| Crystal | Space group | System | lab value | Theory | Remark | Calculated bandgap energy [eV] |
|---|---|---|---|---|---|---|
| Hf2N2S | P63/mmc | (11-20) surface, 3.6 Å film | - | GGA-PBEsol | - | 1.1 |
| WSeTe | Imm2, orthorhombic | - | - | optB86b-vdW | - | 0.9 |
| NbMn | Cmmm | (010) surface, 8.9 Å film | - | DFT-LDA | - | 0.0 |
| β-Si3N4 | P63/m | (0001) surface, 4.4 Å film | bulk Si3N4 (amorphous): band gap = 5.0 eV (stoichiometric) | PW91 | - | 1.2 |
| β-ZrNCl | - | - | band gap = 2.5 eV | HSEsol | - | 2.7 |
| Cd2ZnTe3 | P3m1, trigonal | (11-20)-oriented surface, 4.5 Å thick film | - | HSE06 hybrid DFT | - | 2.9 |
| CoTi | Pm-3m, cubic | - | band gap = 0 eV (a metal, no gap) | DFT-LDA | doubtful | 0.0 |
| SnSiO4 | - | (010)-oriented slab, approximately 9 Å in thickness, {100}-oriented in the parent tetragonal frame, sulfur in place of the outermost oxygen | - | HSE06 hybrid DFT | - | 2.2 |
| RbSbF6 | R-3 | (11-20) surface, 11.6 Å film | - | r²SCAN+D3(BJ)-ATM | - | 6.3 |
| Sc2InAlN4 | C2/m, monoclinic | (010)-oriented surface, 7.9 Å thick film | - | DFT-LDA | - | 0.6 |
| TaNbW2O8 | Cmmm, orthorhombic | (010)-oriented surface, 10.4 Å thick film | - | GGA-PBE | - | 0.0 |
| GaAlO3 | R3c | - | GaAlO3 (alloy, R-3c): band gap = 6.45 eV (film, XPS energy-loss onset) | r2SCAN meta-GGA | - | 4.3 |
| LiCdO2 | R-3m, rhombohedral | (11-20)-oriented surface, 4.8 Å thick film | - | GGA-PBEsol | - | 0.0 |
| wurtzite BP | - | (10-10)-oriented surface, 5.5 Å thick film | bulk BP (zinc blende, F-43m): band gap = 2.0 eV | HSE06+D3(BJ) | - | 1.7 |
| GeCrTe3 | - | 2D sheet | - | HSE06 hybrid DFT | doubtful: the step to a band edge, which was taken from another method's bands, may not hold here | 0.8 |
| GaAl5PSb3As2 | Pm, monoclinic | - | - | r²SCAN+D3(BJ) | - | 0.9 |